compound	symmetry	case	functional	remark	result	observed
C3H5NTe2	P-1, triclinic	-	DFT-LDA	doubtful	direction-averaged hole mass mh (harmonic mean) 1.217 m0	-
Ni5LiP	P4/mmm	+4.5% uniaxial strain along [110]	r2SCAN meta-GGA	-	lattice parameter along the a axis 3.622 Å; c 5.984 Å; D_calc 7.014 g/cm^3; nearest-neighbor distance averaged over all atoms 2.296 Å; shortest Ni–X distance (X in the first shell) 2.218 Å; maximum first-shell Ni–neighbour separation r_max 2.613 Å	-
AuPb	P63/mmc, hexagonal	-	optB88-vdW	-	softest optical mode frequency at q = 0 (negative if unstable) 55.00 cm-1	-
C12H8Br2AuN4	P-1, triclinic	-	HSE06 hybrid DFT	doubtful: the average over energy may be far from the value at the Fermi level itself, and can even change the other way	N(E) within ~0.4 eV of EF 0.104 states/eV per atom	-
PbSSe3Zn3	P3m1, trigonal	constrained to the PbCd3SSe3 lattice	MS0	-	calculated direct gap Eg,dir 1.340 eV	-
Lu2O5Pb2	P4/mmm, tetragonal	constrained to the Ba2Lu2O5 lattice	HISS+SOC	-	CBM effective mass 0.35 m0	-
Ga2SeTe2	Imm2, orthorhombic	-	PET-OMAD-S+D3(BJ) (machine-learned potential)	-	cell volume per atom 27 Å³/atom	-
Li2ThBi2	P-3m1	at 3 GPa	r2SCAN meta-GGA	-	calculated direct gap Eg,dir 1.156 eV	-
Ba2GeSnZn2	P-6m2, hexagonal	uniaxial strain ∥ [0001]: +3%, transverse dimensions constant	r2SCAN meta-GGA	doubtful	total energy per atom referenced to zero strain 4.573 meV atom⁻¹	-
MgZn2Te3	P-3m1	-	r2SCAN meta-GGA	-	ΔHf -0.5 eV atom⁻¹	-
Co2N	Pbcn	-	r2SCAN meta-GGA	-	cell volume per atom 9 Å³/atom	Co2N (Pnnm): volume = 9.52 Å³/atom (diffraction)
Ge2NpRh2	I4/mmm, tetragonal	(110) biaxial strain, ε = +0.5%	DFT (PBEsol)	-	calculated bandgap 0.0 eV	-